DFT results

HfSn$_5$N$_8$ (No. 166) by PET-OMat-S (machine-learned potential) → cell volume per atom 13.6 Å³/atom
Au4CuIn (F-43m) by r2SCAN → cell volume per atom 19.1 Å³/atom
Ca2GeAs2 (Cmc21) by HSE06 → cell volume per atom 24.5 Å³/atom
L12 Fe$_3$Ge by PET-OMat-S (machine-learned potential) → cell volume per atom 12.0 Å³/atom [measured: Fe3Ge (P63/mmc): volume = 12.21 Å³/atom (diffraction)]